DFT results

* cubic sodium sulphide: MPB, on r²SCAN+rVV10 with the gap of HSE06 smallest centre-to-centre separation of a waveguide pair at λ = 633 nm 1372 nm
* Cd3Zn2TeSe4 (space group C2): r²SCAN+rVV10 V/N 26.9 Å^3/atom
* Sr3GeO5 (space group I4/mcm, no. 140): r²SCAN0 total magnetic moment per atom 0.00 μB/atom
* SrCu3O4 (space group Pm-3n, no. 223), temperature: 300: hybrid DFT (HSE06) τ_4ph⁻¹/τ_tot⁻¹ for heat-carrying phonons at room temperature (HSE06, Boltzmann equation) 3.0 %, phonon MFP at 50% of cumulative κ_L at room temperature from the HSE06 Boltzmann transport equation 37.7 nm
* Ge(SeO4)2 (space group C2/c, no. 15): DD-RSH-CAM with spin-orbit coupling theoretical band gap 7.19 eV
* Sr3Sn2O7 (space group Cmc21): r²SCANh static ε_r 15.5
* LiHf3S6 (space group P-3m1): r²SCAN+rVV10 bulk modulus B_0 46 GPa
* Cu2ZnSiSe3S (space group Cm, no. 8), temperature: 600: Boltzmann equation in r²SCAN orientation-averaged phonon thermal conductivity at 600 K from r²SCAN Boltzmann transport calculations 2.52 W/m-K, lattice thermal conductivity along the least conductive direction at 600 K (BTE, r2SCAN) 2.44 W/m-K, ratio of maximum to minimum directional lattice thermal conductivity at 600 K from the Boltzmann transport equation with the r2SCAN functional 1.07, mean relative phonon linewidth at 600 K (BTE, r2SCAN) 5.85 %, Wigner coherence term as a fraction of the total lattice thermal conductivity at 600 K (r2SCAN, Boltzmann transport) 6.44 %
* ordered Ta1.5Nb0.5S3 (space group P6_322, no. 182): Boltzmann equation in the hybrid HSE06 coherence fraction κ_C/κ_L at room temperature (HSE06, BTE) 0.36 %, avg. phonon linewidth/frequency (300 K, BTE, HSE06) 0.25 %
* PtInGe (space group P4/nmm, no. 129): Meep, on r²SCAN ER of the wire-grid polarizer (WGP) at 193 nm 20.0 dB, transmission of the wire grid at 193 nm 30 %
* purple gold (AuAl2): DFT (r2SCAN) resistivity ρ at 300 K 6.0 μΩ-cm; vs measured: resistivity = 8 μΩ cm (295 K, quoted from Jan et al.)
* FeNiAs (space group Pm, no. 6): r²SCAN, from the Fermi surface average plasma frequency ω_p 1.01 eV